Mg2AgAu (space group P4/mmm)
functional: PET-MAD-S 1.6 (machine-learned potential)
K0: 78 GPa

Pt5PdSi3 (space group C2)
functional: GGA-PBE
remark: without LO-TO splitting
top zone-centre optical mode: 340 1/cm

ZnAl (space group R-3m), (11-20) face, 7.2-Å-thick slab
functional: GGA-PBE
surface energy σ: 0.79 J/m²

2H-SiGe, (10-10) face, 6.8 Å slab, dangling bonds saturated with H
functional: GGA-PBEsol
ionisation energy: 4.51 eV

As4SeS (space group P3m1), Br_Se center (site 2 of 2), 1-in-6 replacement
functional: GGA-PBEsol
remark: doubtful: it includes the strain energy of another functional's geometry
substitutional energy: -0.83 eV

face-centered cubic Al, (110) face, 12.8-Å-thick slab
functional: rSCAN
remark: doubtful
DOS within ~0.2 eV of EF: 0.400 states/eV per atom

CdTeMoO6 (space group P-42_1m)
functional: rev-vdW-DF2
mean atomic volume: 14.1 Å^3/atom
lab value: volume 14.07 Å³/atom (293 K, diffraction)

HgSe, film with its surfaces parallel to the (110) planes, ~9 Å thick
functional: r²SCAN
CBM depth below vacuum: 4.68 eV

PtNiSi (space group I-4m2)
functional: PET-OMat-S (machine-learned potential)
formation energy from the elements: -0.60 eV atom⁻¹

C49 TiSi2 (space group Cmcm), (001) surface, 8.8 Å film
functional: revPBE
DOS within ~0.2 eV of EF: 0.333 states/eV per atom

NiB (space group Cmcm), neutral N_i center, 24-atom simulation cell, B-rich chemical potentials
functional: rev-vdW-DF2
remark: doubtful: it includes the strain energy of another functional's geometry
formation enthalpy: 4.30 eV

MgZn3O4 (space group Amm2)
functional: PW91
calculated energy gap: 1.30 eV
lab value: MgZn3O4 (alloy, P63mc): band gap 3.83 eV (film, optical absorption)

GaNbO4 (space group C2/m), (100) surface, 6.0 Å film
functional: HSE06@PBE
ionisation energy: 8.75 eV

ScInN2 (space group C2/m)
functional: r²SCAN
calculated energy gap: 1.67 eV

Ta2O5 (space group Cmmm), (010) face, 6.6-Å-thick slab
functional: revPBE
remark: doubtful: it includes the strain energy of another functional's geometry
surface energy σ: 0.56 J/m²

Sn2Ge2SSe3 (space group Pm), neutral Se vacancy (site 3 of 6), 32-atom cell
functional: rVV10
calculated maximum bandgap in the neighbourhood of the Fermi energy: 0.239 eV
calculated HOMO-LUMO gap: 0.239 eV

WMoN2 (space group Imm2)
functional: SevenNet-l3i5 (machine-learned potential)
mean atomic volume: 10.4 Å^3/atom

ZrTiGe2Si2 (space group C2), (100) face, 4.4-Å-thick slab
functional: GGA-PBEsol
surface energy σ: 1.49 J/m²

Ca3AsPO8 (space group R3m)
functional: GGA-PBEsol
relative permittivity εr (electronic contribution, averaged over directions): 3.411
directionally averaged long-wavelength refractive index: 1.847
refractive index difference ne − no: 0.019

In3PAsSb (space group Imm2), (100) surface, 10.9 Å film
functional: GGA-PBEsol
average distance from each atom to its closest neighbor: 2.618 Å
slab thickness d between the centres of the outermost atoms: 9.624 Å
minimum distance between any two atoms: 2.520 Å

GaAlAs2 (space group Cm), (010) face, 4.0-Å-thick slab
functional: GGA-PBEsol
surface energy σ: 0.62 J/m²

diamond cubic Si
functional: r²SCAN
mean atomic volume: 20.1 Å^3/atom
lab value: volume 20.02 Å³/atom (diffraction)

SnGeSb4Te4Se4, two-dimensional crystal
functional: HSE06
remark: doubtful: it includes the strain energy of another functional's geometry
mixing energy relative to isostructural SnGeSb4Te8 and SnGeSb4Se8 sheets: 16.85 meV per atom

2-MnP4 (space group P-1)
functional: GGA-PBE
unit-cell parameter a: 5.108 Å
cell length b: 5.833 Å
unit-cell parameter c: 5.863 Å
mass per unit volume: 4.062 g/cc
average distance from each atom to its closest neighbor: 2.216 Å
minimum distance between any two atoms: 2.190 Å
lab value: a = 5.861, b = 5.104, c = 5.836 Å (diffraction, on the paper's own axes), density 4.065 g/cm³ (triclinic 2-layer (2L), 298 K, X-ray density)